Computed values

Within DFT-HSE06, orthorhombic PtZn7Cd [Fmm2] is found to have a cell volume per atom of 15.3 A^3/atom.
CrAg4 [P-1] was studied in PET-OMat-S (machine-learned potential), where its cell volume per atom equals 17.5 A^3/atom.
trigonal B2Al4As5P [P3m1] was studied in DFT-r2SCAN, where its cell volume per atom equals 19.5 A^3/atom.
Cu4Ni2SiGeO10 [Cm] (+1.5% uniaxial strain along [001]) was studied in PET-OMat-S (machine-learned potential), where its cell volume per atom equals 11.9 A^3/atom.
Ta3B2 [P4/mbm] (+1.5% uniaxial strain along [100]) was studied in MACE-MPA-0 (machine-learned potential), where its cell volume per atom equals 12.8 A^3/atom.
triclinic In5AlAs2P4 [P1] was studied in DFT-PBEsol, where its cell volume per atom equals 25.2 A^3/atom.
Within DFT-PBEsol, orthorhombic PrFeSiGe [Amm2] (-3% uniaxial strain along [001]) is found to have a cell volume per atom of 16.8 A^3/atom.
Within DFT-r2SCAN, monoclinic Ge4Si5C3 [Pm] (at 8 GPa) is found to have a cell volume per atom of 15.0 A^3/atom.
Hf8Zn [I4/mmm] was studied in DFT-PBEsol, where its cell volume per atom equals 20.6 A^3/atom.
tetragonal Ba2CuNi3P8 [P-4m2] (-2.4% uniaxial strain along [110]) was studied in PET-MAD-S 1.6 (machine-learned potential), where its cell volume per atom equals 17.7 A^3/atom.
Hf3TaS2Te5Se [Pm] (+1.5% biaxial strain in the (010) plane) was studied in HSE06+D3(BJ), where its cell volume per atom equals 25.6 A^3/atom.
orthorhombic ScOI [Pmmn] was studied in r2SCAN+D3(BJ), where its cell volume per atom equals 23.1 A^3/atom.
Within r2SCAN+D3(BJ), orthorhombic TiSe5 [Cmcm] is found to have a cell volume per atom of 24.1 A^3/atom.
Within SevenNet-l3i5 (machine-learned potential), orthorhombic Nb5Cr [Cmmm] is found to have a cell volume per atom of 17.5 A^3/atom.
In experiments on Ni2CuSn (Fm-3m), the volume is 13.05 Å³/atom (diffraction). Within DFT-r2SCAN, orthorhombic Ni2CuSn [Pmmn] is found to have a cell volume per atom of 13.0 A^3/atom.
Measurements on C8H4Cl2N2 (C2/c) find a volume of 12.25 Å³/atom (120 K, diffraction). Within PET-MAD-S 1.6+D3(BJ) (machine-learned potential), monoclinic C8H4Cl2N2 [C2/c] is found to have a cell volume per atom of 12.0 A^3/atom.